Al1 Ba1 In1 Pd2 in P4/nmm, (100) surface, 6.8 Å thick / hybrid DFT (HSE06) / calculated energy gap: 0.00 eV
C4 Mo1 Ti4 in I4/m, (100) surface, 13.5 Å thick / DFT (r2SCAN) / electron work function: 3.78 eV
orthorhombic CuGeO3, Mg-for-Cu substitution, Mg doping level: 12.5% / rVV10 (remark: not the ground state) / cell spin magnetic moment: 7 Bohr magnetons / largest local magnetic moment (spin contribution): 0.649 Bohr magnetons
Ti3MoGa2 in P4/mmm / DFT (r2SCAN) / density of states within about 0.4 eV of the Fermi energy: 0.638 states/eV per atom
As3 In5 P2 in C2, (100) surface, 19.0 Å thick / DFT (PBEsol) / calculated energy gap: 0.70 eV; vs expt.: As3 In5 P2 (alloy, F-43m): band gap = 0.79 eV (film, 77 K, photoluminescence)
SrSnS2 in Cm, (010) surface, 5.9 Å film / DFT (PBEsol) / conduction band minimum below the vacuum level: 2.32 eV
Hf1 La1 N3 Nb1 in P2_1/m / DFT (r2SCAN) / density of states within about 0.4 eV of the Fermi energy: 0.315 states/eV per atom
Au1 Fe1 Pt2 in P4/mmm / EAM (force field) (remark: doubtful: it relaxed to a cell whose proportions differ from the given one's by over 8%) / atomic volume: 14.2 Å^3/atom
Ca1 Ge3 Rh1 in I4mm, Cd-for-Ca substitution, 1/5 substitution / DFT (PBEsol) / energy of substitution: 2.87 eV
F4 K1 Mo1 Na1 O2 in P4/nmm / DFT (LDA) / calculated E_g (direct): 1.623 eV
Lu5 O1 Sn3 in Fmmm, neutral O vacancy, 36 atoms/cell / r2SCAN+rVV10 / density of states within about 0.4 eV of the Fermi energy: 0.558 states/eV per atom
Gd1 O4 V1 in I4_1/amd, (100) surface, 10.8 Å thick / HSE12s / conduction band minimum below the vacuum level: 4.09 eV